DFT results

formula & space group & case & theory & V/N [Å³/atom] & experiment \\
\hline
Sb$_{5}$As$_{3}$O$_{12}$ & P1 & - & DFT-PBE & 20.2 & - \\
CsSnI3 & P63/mmc & - & r2SCAN+rVV10 & 46.2 & CsSnI3 (Pnma): volume = 43.59 Å³/atom (300 K, diffraction) \\
CuMn$_{2}$Ge$_{2}$O$_{6}$(OH)$_{4}$ & P2$_{1}$/c & - & PBE0 & 8.9 & - \\
tetragonal Na3LuSb2 & I-42d & - & DFT-r2SCAN & 31.4 & - \\
CrHF2 & I41/amd & - & r2SCAN+U & 14.7 & - \\
Ca$_{2}$ZnSi$_{3}$ & P6/mmm & - & DFT-r2SCAN & 20.7 & - \\
Ba2PtH6 & Cmce & - & DFT-r2SCAN & 16.0 & - \\
TlGeTe$_{2}$ & C2/m & - & r2SCAN+rVV10 & 34.6 & - \\
Ag3NbO4 & P2/c & - & DFT-r2SCAN & 13.9 & - \\
Hf$_{3}$As$_{6}$O$_{19}$F$_{4}$ & P1 & - & r2SCAN+rVV10 & 15.4 & - \\
Cs4Mn3Cl12 & Im-3m & - & r2SCAN+U & 28.5 & - \\
SrCu$_{3}$ & R-3m & spin-unpolarized & DFT-r2SCAN & 19.8 & - \\
Cs$_{2}$TlScF$_{6}$ & I4/m & - & DFT-r2SCAN & 20.5 & - \\
MnGeO$_{3}$ ilmenite & - & - & PBE+U & 10.9 & MnGeO3 (Pbca): volume = 12.07 Å³/atom (diffraction) \\
NiC$_{6}$I$_{2}$ & R-3m & - & r2SCAN+rVV10 & 17.3 & - \\
KNi$_{2}$Se$_{2}$ & I4/mmm & - & DFT-PBEsol & 19.2 & volume = 20.49 Å³/atom (diffraction) \\